DFT results

1. Ba4ZrAs4 (P42/nmc): r2SCAN+rVV10 B/G 2.40, longitudinal elastic wave velocity (vl) 3.55 km/s, S-wave velocity VS 1.84 km/s, average sound velocity 2.05 km/s, Debye temperature (ΘD) 187 K, minimum lattice thermal conductivity 0.37 W m⁻¹ K⁻¹
2. MgNi₅P₂ (Immm): r²SCAN (remark: metallic, and in good metals electrons carry most of the heat) B/G 2.40, longitudinal elastic wave velocity (vl) 6.27 km/s, S-wave velocity VS 3.24 km/s, average sound velocity 3.63 km/s, Debye temperature (ΘD) 471 K, minimum lattice thermal conductivity 1.3 W m⁻¹ K⁻¹
3. PdTe₂ (palladium ditelluride) (Cmc2₁): r2SCAN+rVV10 (remark: metallic, and in good metals electrons carry most of the heat) B/G 3.50, longitudinal elastic wave velocity (vl) 2.94 km/s, S-wave velocity VS 1.34 km/s, average sound velocity 1.51 km/s, Debye temperature (ΘD) 152 K, minimum lattice thermal conductivity 0.36 W m⁻¹ K⁻¹ [expt.: PdTe2 (trigonal CdI2 type, P-3m1): Debye temperature = 202 K (single crystal, calorimetric, thermal relaxation calorimetry)]
4. Sr₂TiSnO₆ (Fm-3m): r²SCAN B/G 1.66, longitudinal elastic wave velocity (vl) 7.46 km/s, S-wave velocity VS 4.32 km/s, average sound velocity 4.79 km/s, Debye temperature (ΘD) 612 K, minimum lattice thermal conductivity 1.7 W m⁻¹ K⁻¹
5. VO3 (C2/m): r2SCAN+rVV10 B/G 1.89, longitudinal elastic wave velocity (vl) 4.68 km/s, S-wave velocity VS 2.60 km/s, average sound velocity 2.90 km/s, Debye temperature (ΘD) 362 K, minimum lattice thermal conductivity 0.96 W m⁻¹ K⁻¹
6. Ba₂CuSb₂ (C2/m): r2SCAN+rVV10 B/G 1.62, longitudinal elastic wave velocity (vl) 3.59 km/s, S-wave velocity VS 2.09 km/s, average sound velocity 2.32 km/s, Debye temperature (ΘD) 216 K, minimum lattice thermal conductivity 0.42 W m⁻¹ K⁻¹
7. Y₄CoZn₃ (P4/mmm): r²SCAN (remark: metallic, and in good metals electrons carry most of the heat) B/G 1.76, longitudinal elastic wave velocity (vl) 4.51 km/s, S-wave velocity VS 2.57 km/s, average sound velocity 2.85 km/s, Debye temperature (ΘD) 304 K, minimum lattice thermal conductivity 0.69 W m⁻¹ K⁻¹
8. EuPdSi (P2₁3): r²SCAN (remark: metallic, and in good metals electrons carry most of the heat) B/G 3.65, longitudinal elastic wave velocity (vl) 3.92 km/s, S-wave velocity VS 1.76 km/s, average sound velocity 1.98 km/s, Debye temperature (ΘD) 210 K, minimum lattice thermal conductivity 0.53 W m⁻¹ K⁻¹
9. Bi₂Fe₂Ga₂O₉ (Pbam): r2SCAN+U B/G 1.79, longitudinal elastic wave velocity (vl) 4.97 km/s, S-wave velocity VS 2.82 km/s, average sound velocity 3.13 km/s, Debye temperature (ΘD) 392 K, minimum lattice thermal conductivity 1.0 W m⁻¹ K⁻¹
10. NiCuZn (C2/c): r²SCAN (remark: metallic, and in good metals electrons carry most of the heat) B/G 2.80, longitudinal elastic wave velocity (vl) 5.21 km/s, S-wave velocity VS 2.56 km/s, average sound velocity 2.88 km/s, Debye temperature (ΘD) 379 K, minimum lattice thermal conductivity 1.1 W m⁻¹ K⁻¹
11. TaPt9Ga2 (P4/mmm): r²SCAN (remark: metallic, and in good metals electrons carry most of the heat) B/G 2.83, longitudinal elastic wave velocity (vl) 4.36 km/s, S-wave velocity VS 2.14 km/s, average sound velocity 2.40 km/s, Debye temperature (ΘD) 289 K, minimum lattice thermal conductivity 0.78 W m⁻¹ K⁻¹
12. La3Ni3Si7 (Amm2): r²SCAN (remark: metallic, and in good metals electrons carry most of the heat) B/G 1.58, longitudinal elastic wave velocity (vl) 6.07 km/s, S-wave velocity VS 3.56 km/s, average sound velocity 3.94 km/s, Debye temperature (ΘD) 452 K, minimum lattice thermal conductivity 1.1 W m⁻¹ K⁻¹
13. Ti₂VC₂ (Cmcm): r²SCAN (remark: metallic, and in good metals electrons carry most of the heat) B/G 1.61, longitudinal elastic wave velocity (vl) 9.07 km/s, S-wave velocity VS 5.29 km/s, average sound velocity 5.87 km/s, Debye temperature (ΘD) 792 K, minimum lattice thermal conductivity 2.2 W m⁻¹ K⁻¹
14. LaScTaIr₂ (I-4m2): r²SCAN (remark: metallic, and in good metals electrons carry most of the heat) B/G 3.91, longitudinal elastic wave velocity (vl) 4.03 km/s, S-wave velocity VS 1.76 km/s, average sound velocity 1.99 km/s, Debye temperature (ΘD) 213 K, minimum lattice thermal conductivity 0.54 W m⁻¹ K⁻¹
15. K₂NaInSb₂ (Cmce): r2SCAN+rVV10 B/G 1.71, longitudinal elastic wave velocity (vl) 3.26 km/s, S-wave velocity VS 1.87 km/s, average sound velocity 2.08 km/s, Debye temperature (ΘD) 192 K, minimum lattice thermal conductivity 0.38 W m⁻¹ K⁻¹
16. CaAgAsO₄ (Cmcm): r²SCAN B/G 2.53, longitudinal elastic wave velocity (vl) 5.47 km/s, S-wave velocity VS 2.78 km/s, average sound velocity 3.12 km/s, Debye temperature (ΘD) 386 K, minimum lattice thermal conductivity 1.1 W m⁻¹ K⁻¹